Simulation summary

compound; symmetry; case; method; result; measured
Ga7P2Bi2Sb3; R3m; -; r²SCAN; "density 5.821 g/cm³; mean distance to the nearest neighbour 2.544 Å; lattice constant a 4.248 Å; lattice constant c 73.00 Å; mean distance from the Bi site to its 4 nearest neighbours 2.683 Å"; -
Cd2EuSb2; P-3m1; -; PBEsol; "density 7.247 g/cm³; mean distance to the nearest neighbour 2.940 Å; lattice constant a 4.701 Å; lattice constant c 7.427 Å; mean distance from the Cd site to its 11 nearest neighbours 3.425 Å"; a = 4.683 Å (single crystal, single-crystal X-ray diffraction)
Mo4GaTe4Se4; F-43m; +0.75% biaxial strain in the (001) plane; PBEsol; "density 7.114 g/cm³; mean distance to the nearest neighbour 2.501 Å; shortest distance from Te to its first shell of neighbours 2.545 Å; longest distance from Te to its first shell of neighbours 2.545 Å; strain normal to the (001) plane -0.874 %"; -
ZrSO; Pnma; -; r2SCAN+D3(BJ); "density 4.728 g/cm³; mean distance to the nearest neighbour 2.240 Å; lattice constant a 6.094 Å; lattice constant b 3.637 Å; lattice constant c 8.830 Å; mean distance from the O site to its 3 nearest neighbours 2.078 Å"; ZrSO (phase not stated): density = 4.87 g/cm³
Co3Ag2Cu; C2/m; -; r²SCAN; "density 9.442 g/cm³; mean distance to the nearest neighbour 2.515 Å; lattice constant a 8.673 Å; lattice constant b 2.737 Å; lattice constant c 7.290 Å; β of the conventional cell 112.0 °"; -
Cd2Gd; Fd-3m; -; PBEsol; "density 9.010 g/cm³; mean distance to the nearest neighbour 3.088 Å; lattice constant a 8.259 Å; mean distance from the Cd site to its 6 nearest neighbours 2.920 Å"; -
CoAg4Al3; R3m; spins alternating (0001) planes; PBEsol; "density 7.790 g/cm³; mean distance to the nearest neighbour 2.651 Å"; -
MgCu4Sn-type MgLuNi4; -; -; PBEsol; "density 8.976 g/cm³; mean distance to the nearest neighbour 2.550 Å; lattice constant a 6.848 Å; mean distance from the Lu site to its 16 nearest neighbours 2.872 Å"; -